| crystal | symmetry | case | theory | remark | volume [Å3/atom] | experiment |
|---|---|---|---|---|---|---|
| Mg3SSe2 | Immm | under 2.5 GPa | r2SCAN | - | 18.8 | - |
| Ba2TeBr2 | R-3m | - | rVV10 | - | 41.7 | - |
| AgCuIn2Te4 | I-42m | - | LDA | - | 30.5 | - |
| alpha-BaZrP2O8 | C2/m | - | r2SCAN | - | 15.0 | - |
| TiNbS | P4/nmm | - | GFN1-xTB (tight binding) | doubtful: it relaxed to a cell whose proportions differ from the given one's by over 8% | 15.5 | - |
| KRb3Tl4S4 | P3m1 | - | LDA | - | 31.0 | - |
| Ru5Ge | P2/m | +1% uniaxial strain along [010] | HSE06 | - | 13.6 | - |
| CoIn2 | P4/mmm | - | HSE06 | - | 19.0 | CoIn2 (Fddd): volume 18.46 Å³/atom (diffraction) |
| ZrWMo2Si8 | P4/mmm | - | r2SCAN+SOC | - | 14.1 | - |
| CClF3 | Cmc21 | under 2 GPa | BLYP+D3(BJ) | - | 13.7 | - |
| RbKNaSb | F-43m | - | r2SCAN | - | 34.5 | - |
| GaAlNP | R3m | at 2 GPa | PBEsol | - | 15.2 | - |
| Zn2Ga | P-3m1 | - | PBEsol | - | 15.2 | - |
| HfTi2S6 | C2/m | - | rVV10 | - | 20.7 | - |
| SrMg2Cu2 | Fmmm | - | PET-OMat-S (machine-learned potential) | - | 22.3 | - |
| BeZn4Se2Te3 | Cm | - | HSE06 | - | 25.2 | - |